Computed values

F₆HfPu (Fm3̄m) | r2SCAN meta-GGA | volume 22.2 Å^3/atom
Cu₄Ga₂Zr₃ (C2/m) | r2SCAN meta-GGA | volume 16.2 Å^3/atom
CF₅La₃ (C2/c) | r2SCAN meta-GGA | volume 17.2 Å^3/atom
Ga₆La₂Mn (Fm3̄m) | r2SCAN meta-GGA | volume 20.4 Å^3/atom
CuSc (Pnma) | r2SCAN meta-GGA | volume 17.6 Å^3/atom [expt.: CuSc (Pm-3m): volume = 17.26 Å³/atom (diffraction)]
Ge₂Si₂Sr₃ (Immm) | r2SCAN meta-GGA | volume 26.2 Å^3/atom
zinc thioaluminate (I4̄) | r2SCAN meta-GGA | volume 20.9 Å^3/atom [expt.: ZnAl2S4 (Fd-3m): volume = 17.88 Å³/atom (diffraction)]
AuBi₂K₂Rb₃ (R3̄m) | r2SCAN+rVV10 | volume 39.4 Å^3/atom
Ge₂LaMnSc (I4̄m2) | r2SCAN meta-GGA | volume 21.8 Å^3/atom
K2TlMnBr6 (P-1) | r2SCAN+U+rVV10 | volume 31.4 Å^3/atom
C₂InV₄Zn (P6̄m2) | r2SCAN meta-GGA | volume 12.5 Å^3/atom
Na₂O₆PdTe (P3̄1c) | r2SCAN meta-GGA | volume 12.4 Å^3/atom
Cs₃Pm₂S₆Y (C2/m) | r2SCAN+rVV10 | volume 29.8 Å^3/atom
IrNb₂Ni₂ (P4/mbm) | r2SCAN meta-GGA | volume 14.1 Å^3/atom
Al₃Sr₈ (P1̄) | r2SCAN meta-GGA | volume 39.5 Å^3/atom
Br₂CdH₂O₂Yb (P3m1) | r2SCAN+rVV10 | volume 16.6 Å^3/atom
AcCs₃O₃ (Imma) | r2SCAN+rVV10 | volume 27.1 Å^3/atom
AlPt₅Sc₄ (P4/mmm) | r2SCAN meta-GGA | volume 17.1 Å^3/atom
S₃Zr₂ (P3̄1c) | r2SCAN meta-GGA | volume 21.1 Å^3/atom
Co₂F₈Fe (Fmm2) | r2SCAN+U | volume 10.9 Å^3/atom
Mg5Al2Sb6 (Pbam) | r2SCAN+rVV10 | volume 25.6 Å^3/atom
YZrCu4 (Pmmm) | r2SCAN meta-GGA | volume 16.5 Å^3/atom
MoPt2Si3 (Pmc21) | r2SCAN meta-GGA | volume 14.7 Å^3/atom [expt.: volume = 14.57 Å³/atom (293 K, diffraction)]
La7BiSb2N2 (I4/mmm) | r2SCAN+rVV10 | volume 28.1 Å^3/atom
La₂MgNiO₆ (C2/m) | r2SCAN+U | volume 11.4 Å^3/atom
Ba₂HfO₆Tc (Fm3̄m) | r2SCAN meta-GGA | volume 13.8 Å^3/atom
NbZnZr₂ (P4/mmm) | r2SCAN meta-GGA | volume 19.4 Å^3/atom
CoIrS₄ (P2₁/c) | r2SCAN meta-GGA | volume 15.0 Å^3/atom
Cu(NO3)2 (P-1) | r2SCAN+U+rVV10 | volume 10.4 Å^3/atom [expt.: Cu(NO3)2 (Pmn21): volume = 12.92 Å³/atom (diffraction)]
KAcTe2 (R-3m) | r2SCAN+rVV10 | volume 40.7 Å^3/atom
Na₃SbSm₂Te₆ (C2/m) | r2SCAN+rVV10 | volume 31.8 Å^3/atom
Ag₂Ba₃Sn₂ (C2/m) | r2SCAN meta-GGA | volume 35.7 Å^3/atom